First-principles data

Within HSE06, K2GeH6 [Fm-3m] (on the lattice of K2SiH6) is found to have a lowest zone-centre optic mode frequency (negative when imaginary) of 126.3 cm-1.
CuScLaSi2 [I-4m2] was studied in HSE06 (remark: doubtful: it includes the strain energy of another functional's geometry), where its ΔH_f equals -0.67 eV per atom.
InCu4Sc [F-43m] was studied in HSE06 (remark: without LO-TO splitting), where its top zone-centre optical mode equals 293 cm-1.
Within PBEsol, BiSbIn2O6 [Pmn21] (+2% uniaxial strain along [001], other dimensions held) (remark: without LO-TO splitting) is found to have a top zone-centre optical mode of 544 cm-1.
Within r2SCAN, Zn4PdHf [P6/mmm] is found to have a ΔH_f of -0.34 eV per atom.
Within HSE06, SnCs2S2O8 [R-3m] is found to have a calculated lowest direct band-gap energy E_dir of 5.328 eV.
Within r2SCAN, Cu2SrO2 [I41/amd] (+2% uniaxial strain along [001]) is found to have a static dielectric constant κ of 12.8.
Measurements on unstrained Zr0.5Ti0.5Se2 (P2/m) find a volume of 23.13 Å³/atom (diffraction). Within r²SCAN+D3(BJ), ordered Zr0.5Ti0.5Se2 [P2/m] (-1% uniaxial strain along [010]) is found to have a V/N of 23.5 Å³/atom.
K2TeCl4 [I4/mmm] was studied in LDA, where its bulk elastic modulus equals 18 GPa.
Within r²SCAN+SOC, WTi3CN [Imm2] is found to have a near-Fermi-level density of states (DOS, window half-width ≈ 0.2 eV) of 0.410 states/eV per atom.
Within SevenNet-l3i5 (machine-learned potential), NiMoTi [Fmmm] (remark: doubtful: it relaxed to a cell whose proportions differ from the given one's by over 8%) is found to have a bulk elastic modulus of 183 GPa.
Within BEEF-vdW, CuLiPd6Pt4 [I4/mmm] is found to have a V/N of 15.2 Å³/atom.